DFT results

crystal, symmetry, case, theory, remark, result, observed
ordered Mg0.5Zn0.5Si0.5Ge0.5O3, No. 146, -, DFT-PBE, -, harmonic mean of the directional hole effective masses 2.663 m_e; VRH shear modulus G 78.69 GPa; Young's modulus (Voigt–Reuss–Hill average) 203.8 GPa; stiffness matrix element C11 359.3 GPa; stiffness matrix element C12 135.5 GPa; stiffness matrix element C13 66.83 GPa, -
Sn2ZrTiO6, P4mm, -, LDA+U, -, harmonic mean of the directional hole effective masses 0.463 m_e, -
ordered LiTa0.5Nb0.5O3, No. 5, -, DFT (LDA), doubtful, harmonic mean of the directional hole effective masses 1.347 m_e, -
KNaSb2O6, R3, -, DFT-PBE, doubtful, harmonic mean of the directional hole effective masses 4.512 m_e, -
AlGaIn2N6Sc2, No. 8, -, mBJ, -, harmonic mean of the directional hole effective masses 0.807 m_e, -
BiSbAs2O10, P-1, -, DFT-PBEsol, doubtful, harmonic mean of the directional hole effective masses 2.892 m_e, -
tetragonal gamma-lithium aluminum oxide, -, -, DFT (LDA), -, harmonic mean of the directional hole effective masses 2.500 m_e, -
CdMg3Te6Zn2, No. 157, -, RPBE+D3, -, harmonic mean of the directional hole effective masses 0.309 m_e, -
ordered W0.5Mo0.5Se2, No. 51, -, DFT (LDA), -, harmonic mean of the directional hole effective masses 0.857 m_e, -
Y4SeSTe4, Imm2, -, DFT-PBE, -, harmonic mean of the directional hole effective masses 0.232 m_e; excess enthalpy over a mechanical mixture of P-6m2 Y2SeTe2 and P-6m2 Y2STe2 -1.536 meV/atom, -
BiGeSbSe4, No. 160, -, DFT (LDA), doubtful: the gap is so narrow that the bands may be inverted, harmonic mean of the directional hole effective masses 0.213 m_e, -
AlO3Sc, No. 12, -, BLYP, doubtful, harmonic mean of the directional hole effective masses 2.250 m_e, -
Mg3S2Se3TeZn3, No. 6, -, DFT-PBEsol, -, harmonic mean of the directional hole effective masses 0.416 m_e; excess enthalpy over a mechanical mixture of Pm Zn6S2Se3Te and Pm Mg6S2Se3Te 13.61 meV/atom, -
BiSeI (bismuth selenoiodide), No. 62, -, DFT (r2SCAN), doubtful, harmonic mean of the directional hole effective masses 0.976 m_e, -
GeO6SiSn, No. 1, -, DFT (r2SCAN), -, harmonic mean of the directional hole effective masses 3.750 m_e; VRH shear modulus G 20.12 GPa; Young's modulus (Voigt–Reuss–Hill average) 50.23 GPa; frequency of the highest optical mode at Γ in the computed cell 1016 1/cm; excess enthalpy over a mechanical mixture of C2 SnGe2O6 and C2 SnSi2O6 4.214 meV/atom; ν_H 0.248, -
CdMg2S3Se3Zn3, No. 157, -, PBE+D3(BJ)+U, -, harmonic mean of the directional hole effective masses 0.490 m_e; excess enthalpy over a mechanical mixture of P3m1 MgZnSSe and P3m1 CdZnSSe -1.619 meV/atom, -
HgS2SbSe, -, 2D sheet, PBEsol+D3, -, harmonic mean of the directional hole effective masses 0.463 m_e, -
orthorhombic germanium monosulfide, -, -, GLLB-SC, -, harmonic mean of the directional hole effective masses 0.507 m_e, "hole mass = 2.44 m_e (orthorhombic layered, along c, 77 K, ARPES)"
BPS3O, P1, -, DFT-PBEsol, doubtful, harmonic mean of the directional hole effective masses 0.983 m_e, -
Cd2Mg5Se7, No. 71, -, DFT (r2SCAN), doubtful, harmonic mean of the directional hole effective masses 0.892 m_e, -
Al6PAs5, Pm, -, DFT (r2SCAN), -, harmonic mean of the directional hole effective masses 0.282 m_e, -
HfZrTiGeO8, I-4, -, DFT (r2SCAN), -, harmonic mean of the directional hole effective masses 2.101 m_e, -
BiTeI, P63mc, "sheet, 4 layers", PBE+D3(BJ), -, harmonic mean of the directional hole effective masses 1.014 m_e, -
InBr3 (indium(III) bromide), No. 12, "2D sheet, 1L", LAK, doubtful, harmonic mean of the directional hole effective masses 0.963 m_e, -
ordered ZnSi0.5Ge0.5P2, No. 82, -, DFT (LDA), -, harmonic mean of the directional hole effective masses 0.253 m_e; VRH shear modulus G 56.30 GPa; Young's modulus (Voigt–Reuss–Hill average) 140.8 GPa; frequency of the highest optical mode at Γ in the computed cell 475.0 1/cm; excess enthalpy over a mechanical mixture of I-42d ZnGeP2 and I-42d ZnSiP2 0.251 meV/atom, -
Ag4O8SSe, No. 22, -, DFT-PBEsol, -, harmonic mean of the directional hole effective masses 1.231 m_e; excess enthalpy over a mechanical mixture of Fddd Ag2SO4 and Fddd Ag2SeO4 1.893 meV/atom, -
ordered HfGe0.5Si0.5O4, No. 82, -, DFT-PBEsol, doubtful, harmonic mean of the directional hole effective masses 1.401 m_e, -
H2Mg4O5, No. 164, "2D sheet, 2 layers thick", DFT (LDA), -, harmonic mean of the directional hole effective masses 0.763 m_e, -
CdMgO3Zn, No. 11, -, DFT-PBEsol, -, harmonic mean of the directional hole effective masses 0.901 m_e; VRH shear modulus G 60.21 GPa; Young's modulus (Voigt–Reuss–Hill average) 160.1 GPa; ν_H 0.330; longitudinal wave velocity of the polycrystalline aggregate 6.062 km/s, -
Cd2SnGeO6, R3, -, DFT-PBEsol, -, harmonic mean of the directional hole effective masses 1.988 m_e; VRH shear modulus G 79.73 GPa; Young's modulus (Voigt–Reuss–Hill average) 206.6 GPa; stiffness matrix element C11 329.8 GPa; stiffness matrix element C12 148.3 GPa; stiffness matrix element C13 109.3 GPa, -
Ge2SSnTe2, No. 8, -, DFT-PBE, doubtful, harmonic mean of the directional hole effective masses 0.168 m_e, -
Rb2PtCl3Br3, R3m, -, DFT-PBE, doubtful, harmonic mean of the directional hole effective masses 1.531 m_e, -